alpha-Ti [P63/mmc], -2% uniaxial strain along [0001]
functional: HISS
average DOS within approximately ±0.2 eV of the Fermi level: 0.504 states/eV per atom
mean carrier speed at the Fermi energy: 4.648 10⁵ m/s

thallium tetrafluoroaluminate [P4/mmm]
functional: DFT (LDA)
ΔH_f: -3.20 eV per atom

delafossite CoO2Pd, under biaxial strain of +1.6% in the (10-10) plane, other dimensions fixed
functional: DFT-PBEsol
lowest optical phonon frequency at Γ (imaginary shown as negative): 156.9 1/cm

Ir-Al compound IrAl3 [P2/c]
functional: DFT-PBEsol
electron-phonon coupling strength λ: 0.369
electron mean free path λ (300 K): 8.540 nm

Ru-Rh compound Ru7Rh [Cmm2]
functional: HISS
average DOS within approximately ±0.2 eV of the Fermi level: 0.670 states/eV per atom

Ba4Br3I2P [Cm]
functional: DFT-PBEsol
remark: doubtful: the cell and its end members may not have kept one structure
ΔH_mix relative to Ba4PI5 (C2/m) and Ba4PBr5 (C2/m): 9.919 meV per atom

hexagonal Sb2Te [P-3m1], -1.6% uniaxial strain along [1-100]
functional: TM
average DOS within approximately ±0.2 eV of the Fermi level: 0.082 states/eV per atom

Sc-Ni-Zn compound Sc3Ni2Zn [P4/mmm], (100)-plane biaxial strain: +1.2%
functional: PET-OMat-S (machine-learned potential)
lowest optical phonon frequency at Γ (imaginary shown as negative): 87.93 1/cm

YZrTe [P4/nmm]
functional: HISS
theoretical VBM–CBM gap: 0.00 eV

Pt-Cu-Al compound PtCu2Al [I-4m2]
functional: EAM (force field)
remark: without LO-TO splitting
ω_max(Γ): 304 1/cm

MgZnO2 (magnesium zinc oxide) [R-3m], uniaxial strain ε = +0.8% along [0001]
functional: LAK
theoretical smallest valence-to-conduction band gap at the same k-point: 3.168 eV
observed: MgZnO2 (alloy, P63mc): band gap 4.5 eV (film)

Mg-Pd-Ga compound MgPdGa [P-6m2]
functional: HSE12
theoretical VBM–CBM gap: 0.00 eV

Ca2O2BrCl2 [C2/m]
functional: DFT-PBEsol
ΔH_f: -1.90 eV per atom

BrIPb [P2_1/m], (100)-plane biaxial strain: -2%
functional: DFT-r2SCAN
theoretical smallest valence-to-conduction band gap at the same k-point: 2.881 eV

ZrNbGaC [P-6m2]
functional: r2SCAN-L
average DOS within approximately ±0.2 eV of the Fermi level: 0.347 states/eV per atom

Ca2NiCu [Amm2]
functional: DFT-HSE06
lowest optical phonon frequency at Γ (imaginary shown as negative): 121.1 1/cm